DFT results

1. InGaO2, free-standing 2D crystal, bilayer, 180° twist, O above a hollow site: PBE+D3(BJ) (remark: doubtful: the smearing may have much effect on the result) calculated band gap 0.15 eV
2. MgZnSi2O6 (P2/m, No. 10), 2/2 superlattice: HSE06@PBE calculated band gap 4.94 eV
3. MgZnCd2Te4 (P-4m2, No. 115), 1/1 superlattice: HSE06@PBE calculated band gap 1.99 eV
4. CsLaHfZrO6 (Amm2), 2 + 2 superlattice: HSE06@PBE calculated band gap 5.13 eV
5. CrFeCN (P3m1, No. 156), 4/4 superlattice: BLYP calculated band gap 0.00 eV
6. Zr2TaTiSi4 (Pm, No. 6), 2/2 superlattice: AM05 calculated band gap 0.00 eV
7. LaScAg2O4 (P2/m), 1 + 1 superlattice: B3LYP calculated band gap 4.25 eV
8. Mn2S2TeSe (P2/m, No. 10), 2/2 superlattice: rev-vdW-DF2 calculated band gap 0.00 eV
9. HgZnSeTe (Pmm2, No. 25): r²SCAN (remark: doubtful: so small a gap may close between the k-points) calculated band gap 0.09 eV
10. CdBr2, sheet, two layers, parallel, Br over Br: HSE06 calculated band gap 4.33 eV
11. NaAgIn2Se4 (Pc, No. 7), 2/2 superlattice: PBE0 calculated band gap 2.16 eV
12. PtAu (Cmmm), 1 + 1 superlattice: PBE calculated band gap 0.00 eV [experiment: Au0.5Pt0.5 (alloy): band gap 0 eV (metallic, no gap)]
13. GdScO3 (P-3m1, No. 164), 2/2 superlattice: B3LYP+D3(BJ)-ATM (remark: doubtful: the k-points may have missed a band edge, or a crossing of bands) calculated band gap 5.50 eV
14. cubic SrTiO3 (Pm-3m, No. 221): PBEsol+U calculated band gap 2.38 eV [experiment: band gap 3.2 eV (298 K)]
15. hexagonal GaP: GW (G₀W₀@PBE) calculated band gap 1.91 eV [experiment: GaP (wurtzite, P63mc): band gap 2.13 eV (nanostructure, 4 K)]
16. Mg2RbAgF6 (P4/mmm, No. 123), 2/2 superlattice: HSE06@PBE calculated band gap 4.67 eV